r²SCAN+D3(BJ)-ATM predicts that Ba$_{3}$SnTi$_{2}$O$_{9}$ in P4/mmm, #123 ((100) plane strained biaxially by -1%) has a volume of 13 A^3/atom.
PBE+D3(BJ) predicts that CdGa2Pb2 in Cmmm has a volume of 26 A^3/atom.
PET-OMAD-S (machine-learned potential) predicts that C15 ScAl2 in Fd-3m (-1.5% uniaxial strain along [111]) has a volume of 18 A^3/atom.
PBE predicts that MgScAlO4 in R3m (+0.8% uniaxial strain along [11-20]) has a volume of 11 A^3/atom.
LDA gives alpha-NiS in P63/mmc (+2.4% biaxial strain in the (0001) plane) a volume of 13 A^3/atom. Experiment gives unstrained NiS (P63/mmc) a volume of 13.60 Å³/atom (diffraction).
PET-OMat-S (machine-learned potential) gives BaCuGaH$_{6}$ in F$\bar{4}$3m, #216 a volume of 12 A^3/atom.
CHGNet 0.3.0 (machine-learned potential) gives NbAs in I41md (+2.4% biaxial strain in the (001) plane) a volume of 18 A^3/atom. Experimentally, unstrained NbAs (I41md) has a volume of 17.39 Å³/atom (diffraction).
LDA predicts that Sn$_{2}$GeSeTe$_{2}$ in P3m1, #156 ((0001) plane strained biaxially by +0.5%) has a volume of 28 A^3/atom.
WC gives Ba2S3 in I41md (+4.5% uniaxial strain along [001]) a volume of 28 A^3/atom.
PBEsol gives TiNbMo$_{2}$N$_{4}$ in Cm, #8 a volume of 10 A^3/atom.
PBE+U predicts that Li$_{4}$Ti$_{5}$Ni$_{3}$O$_{16}$ in Cm, #8 has a volume of 10 A^3/atom.
PBE predicts that NaCl-type lanthanum monoarsenide (under 1 GPa) has a volume of 29 A^3/atom. Experiment gives LaAs (Fm-3m) at ambient pressure a volume of 28.72 Å³/atom (diffraction).